PBEsol gives Al4GaP5 in I-4 (under biaxial strain of +1.6% in the (001) plane) a cell volume per atom of 21 A^3/atom.

r2SCAN predicts that Al5Si in Cmmm has a cell parameter a of 3.999 angstrom, a length of lattice vector b of 11.62 angstrom, a lattice parameter c of 3.989 angstrom, a volumetric mass density of 2.920 g/cm^3 and an avg. NN distance rNN of 2.771 angstrom.

Stillinger-Weber (force field) predicts that HgCdZn2S3Se in Amm2 (under biaxial strain of +0.75% in the (100) plane) has a strain energy of 0.977 meV atom⁻¹ and an avg. in-plane stress (+ = tension) of 0.901 GPa.

PET-OMat-S (machine-learned potential) predicts that Au4MnHf in C2/m has a formation energy from the elements of -0.4 eV per atom.

r2SCAN gives Sc2CaSnO6 in R3 a cell parameter a of 5.447 angstrom, a lattice parameter c of 14.52 angstrom, a volumetric mass density of 4.604 g/cm^3 and an avg. NN distance rNN of 2.074 angstrom.

vdW-DF-cx predicts that Ti4GeC2Sb in P-6m2 has a mean density of states in a window of roughly ±0.2 eV centred on EF of 0.561 states/eV per atom.

LDA (VWN) gives SnS2 in R-3m a theoretical bandgap energy of 0.9 eV. Experiment gives SnS2 (hexagonal, P-3m1) a band gap of 2.22 eV (300 K).

r2SCAN gives Zn3CdMg2S6 in P3m1 a directionally averaged hole effective mass (harmonic mean) of 0.674 mₑ.

DSH predicts that V2SrO6 in C2/m has a theoretical min. direct gap of 5.399 eV.

HSE03+SOC gives Nb (uniaxial strain ∥ [001]: +0.75%) a theoretical bandgap energy of 0.0 eV. As measured, unstrained Nb (Im-3m) has a band gap of 0 eV (a metal, no gap).

r2SCAN predicts that AlGaCdSe3Te in P1 has a me* of 0.19 mₑ.

PBEsol predicts that NaCl-type InP (under biaxial strain of +1% in the (110) plane) has a cell volume per atom of 21 A^3/atom. When unstrained InP (F-43m) is measured, the volume is 25.27 Å³/atom (diffraction).

M11 predicts that GeSiC2 in P-6m2 (-1% uniaxial strain along [11-20]) has a theoretical min. direct gap of 6.755 eV.

LDA gives RhCaN in P4_2/mmc a formation energy from the elements of -0.8 eV per atom.

LDA gives PdAu2In2 in P-3m1 (remark: doubtful: it includes the strain energy of another functional's geometry) a formation energy from the elements of -0.2 eV per atom.

r2SCAN gives hexagonal CoMnGe (under biaxial strain of +1.6% in the (10-10) plane) a mean density of states in a window of roughly ±0.2 eV centred on EF of 0.378 states/eV per atom, a spin polarization near EF of 0.08 %, a largest on-site spin moment of 3.696 μB, a strain energy of 4.732 meV atom⁻¹ and an avg. in-plane stress (+ = tension) of 3.690 GPa. In experiments on CoMnGe (hexagonal Ni2In-type, P63/mmc), the ordered moment is 2.4 μB (for Mn, NMR).

PBEsol gives Nb2Ta4C5N in Cm a mean density of states in a window of roughly ±0.4 eV centred on EF of 0.676 states/eV per atom, a GH of 155.5 GPa, a Young's modulus E in the Hill approximation of 399.4 GPa, a Γ-point frequency of the computational cell's topmost phonon branch of 587.9 cm-1, an alloy formation enthalpy from the Amm2 parent compounds Ta2NbN3 and Ta2NbC3 of -8.192 meV atom⁻¹ and a Poisson's ratio (Voigt–Reuss–Hill average) of 0.284.

SevenNet-l3i5 (machine-learned potential) gives LuNaP2O6 in R3 (remark: doubtful: it relaxed to a cell whose proportions differ from the given one's by over 8%) a cell volume per atom of 16 A^3/atom.

r2SCAN gives Sn2Co in I4/mcm (uniaxial strain ∥ [110]: +1.5%) a lowest zone-center optical phonon frequency (negative if imaginary) of 97.74 cm-1.

PBEsol predicts that LuCsO2 in P6_3/mmc has a Debye temperature derived from elastic moduli of 311.9 K.

SG4 predicts that ZnCaSe2 in R-3m has a C13 of 43.72 GPa, a C33 of 108.4 GPa, a C44 of 27.56 GPa, a Poisson's ratio (Voigt–Reuss–Hill average) of 0.325, a longitudinal wave speed cL in a polycrystal of 4.442 km s⁻¹ and a polycrystalline shear wave velocity of 2.262 km s⁻¹.

HISS predicts that BiSb3S4Te2 in Cm (uniaxial strain ∥ [010]: -1%) has a theoretical bandgap energy of 1.1 eV.

PET-OMat-S (machine-learned potential) predicts that SrMgPdGe2 in I-4m2 (+4.5% shear strain between [100] and [001]) (remark: without LO-TO splitting) has an ω_max(Γ) of 272 cm-1.

HSE06 predicts that Ga3NiHf2 in R-3m has a cell volume per atom of 16 A^3/atom.